According to MACE-MPA-0 (machine-learned potential), GaAl₄Sb₅ (R3m, No. 160) (remark: without LO-TO splitting) has a maximum zone-center phonon frequency (no LO-TO splitting) of 284 cm⁻¹.
At the r²SCAN level, D022 VPt₃ (I4/mmm, No. 139) shows a magnetic moment per atom of 0.25 μB per atom. In experiments on it, the saturation moment per atom is 0.025 μB (4.2 K, high-field magnetization to 150 kOe).
At the GGA-PBEsol level, an orthorhombic LiGaS₂(100) slab (6.5 Å film) shows a surface energy σ of 0.53 J/m².
According to r2SCAN+D3(BJ), TiBr₄ (C2/c, No. 15) has an average distance from Br to the nearest atom of 2.432 Å.
According to PET-OMat-S (machine-learned potential), Cd₂HgS₂Se (P3m1, No. 156) has a volume of 27.6 Å3/atom.
At the HSEsol level, a wurtzite ZnSe(101̄0) slab (P6₃mc, No. 186) (6.9 Å film) shows an ionization energy of 6.33 eV. Measurements on ZnSe (phase not stated) find an ionisation energy of 6.82 eV (photothreshold).
At the SCAN level, an As atom occupying a Si lattice site (As_Si) (site 3 of 6) in TaMoPt₄Si₆ (Pm, No. 6) (1 in 12) shows a near-Fermi-level density of states (DOS, window half-width ≈ 0.4 eV) of 0.223 states/eV per atom.
At the LDA level, a two-dimensional structure of PtS₂ (P3̄m1, No. 164) (2 layers) shows an ionization energy of 5.45 eV.
According to GGA-PBEsol, a (0001) film of Sb (about 11 Å thick, with As for the outermost Sb) has a nearest-neighbor distance averaged over all atoms of 2.842 Å, a z_max − z_min of the atomic positions of 8.446 Å and a distance from a substituent to the closest unsubstituted atom of the slab of 2.807 Å.
At the r2SCAN+D3(BJ) level, a neutral Ag vacancy in Ag2O3 (Fdd2) (30-atom cell, Ag-rich) (remark: doubtful: it includes the strain energy of another functional's geometry) shows a defect formation enthalpy ΔHf of 4.42 eV.
According to PBE+D3(BJ), an In₂GaSb₂As(010) slab (Cm, No. 8) (6.7 Å film) has an E_vac − E_CBM of 4.23 eV.
At the MACE-MPA-0 (machine-learned potential) level, a Sn atom occupying an Al lattice site (Sn_Al) (site 2 of 2) in InGaAl₂O₆ (R3, No. 146) (1 in 8) shows a substitution energy of 4.57 eV.
According to GGA-PBEsol, a neutral O vacancy (site 5 of 6) in Ta3NbO10 (Amm2) (28-atom cell) has a theoretical max. energy gap near EF of 1.737 eV and a theoretical E_gap (HOMO-LUMO) of 0.680 eV.
According to revPBE, a (111) film of LiAl3 (about 12 Å thick) has a WF of 3.91 eV.
According to PBE+rVV10L, a (001) slab of Mg₂ZnO₃ (about 9 Å thick ({110} on the underlying cubic axes), with Ca for the outermost Mg) has an ionization energy of 2.97 eV.
At the GGA-PBEsol level, Ti₅C₂N₃ (C2/m, No. 12) shows a near-Fermi-level density of states (DOS, window half-width ≈ 0.4 eV) of 0.328 states/eV per atom.